Within PET-OMat-S (machine-learned potential), hcp Cd (space group P63/mmc) (at 4 GPa) is found to have a volume of 20.9 Å³/atom. In experiments on Cd (P63/mmc) at ambient pressure, the volume is 21.59 Å³/atom (diffraction). Within GGA-PBEsol, CN2NbTa2 (space group P3m1) is found to have a density of states within about 0.2 eV of the Fermi level of 0.398 states/eV per atom, a shear modulus (Hill average) of 217.0 GPa, a Young's modulus (Hill average) of 534.8 GPa, an elastic constant C11 of 609.1 GPa, an elastic constant C12 of 205.0 GPa and an elastic constant C13 of 136.6 GPa. D022 Al3V (uniaxially strained by +3% along [110]) was studied in DFT-LDA (remark: doubtful), where its density of states within about 0.2 eV of the Fermi level equals 0.204 states/eV per atom. rock-salt LaS (space group Fm-3m) (-2.4% biaxial strain in the (001) plane) was studied in GGA-PBEsol, where its density of states within about 0.2 eV of the Fermi level equals 0.526 states/eV per atom, its mean Fermi velocity equals 7.330 10⁵ m/s, its Drude plasma energy (mean over directions) equals 6.051 eV, its Drude plasma energy (in the basal plane) equals 6.149 eV, its Drude plasma energy (along c) equals 5.849 eV and its resistivity times mean free path, ρλ (mean over directions) equals 10.80 10⁻¹⁶ Ω m². Within r2SCAN meta-GGA, B6Y (space group Pm-3m) is found to have a volume of 9.8 Å³/atom. WC-type NW was studied in RPBE+SOC, where its density of states within about 0.2 eV of the Fermi level equals 0.566 states/eV per atom and its mean Fermi velocity equals 6.238 10⁵ m/s. Within GGA-PBEsol, TiRu3Al2 (space group P-3m1) is found to have a bulk modulus of 226 GPa. Within PET-MAD-S 1.6 (machine-learned potential), zeta′-Au5Sn is found to have a volume of 18.6 Å³/atom. In the lab, it shows a volume of 17.88 Å³/atom (diffraction).